cadmium selenide (space group #160), uniaxial strain ε = -1% along [1-100] by HSE06 → volume 28.9 Å³/atom [experiment: unstrained CdSe (P63mc): volume = 28.05 Å³/atom (diffraction)]
rubidium beryllium oxide Rb2BeO2 (space group #139), using the K2BeO2 cell parameters by evGW@r2SCAN → calculated band gap 6.12 eV
Hf3Fe2Ni (space group P4/mmm), +1% uniaxial strain along [100] by OFR2 → volume 15.1 Å³/atom
Sr2YNbO6 (space group C2/m), on the lattice of Sr2ScNbO6 by HSE06 → calculated smallest direct gap 5.148 eV [experiment: unstrained Sr2YNbO6 (P21/c): band gap = 3.9 eV (powder, diffuse reflectance)]
Sc3TlC (space group Pm-3m) by PBEsol → longitudinal speed of sound in a polycrystal 5.901 km/s, transverse speed of sound in a polycrystal 3.703 km/s, elastic Debye temperature 461.0 K
Ga2In2TeS3Se2 (space group P1) by WC → electron effective mass 0.16 m_e
LaYCo (space group Immm) by AM05 → formation energy -0.11 eV/atom
IGZO (space group #160) by r²SCAN → volume 11.7 Å³/atom
CdI2-type hafnium diselenide, uniaxial strain ε = +0.8% along [1-100] by LDA → volume 23.3 Å³/atom
GeSi7TaW3 (space group #99) by PBEsol → volume 13.8 Å³/atom
GeSi2 (space group #156), uniaxial strain ε = +1.2% along [0001] by PET-OMat-S (machine-learned potential) → energy relative to the unstrained cell 1.547 meV/atom, uniaxial stress, positive in tension 1.898 GPa
InGaSbAs (space group P4/nmm) by r²SCAN → formation energy 0.00 eV/atom
barium lanthanum iodide BaLaI5 (space group #15) by r²SCAN (remark: without LO-TO splitting) → highest zone-center phonon 137 cm-1
intermetallic Ti2MoPt (space group #225) by RPA@r2SCAN → formation energy -0.66 eV/atom
Ba4Zn3HgAs4 (space group P1) by LDA (remark: doubtful: it includes the strain energy of another functional's geometry) → formation energy -0.78 eV/atom
ruthenium metal (space group #225) by LDA → density of states within about 0.4 eV of the Fermi level 1.052 states/eV per atom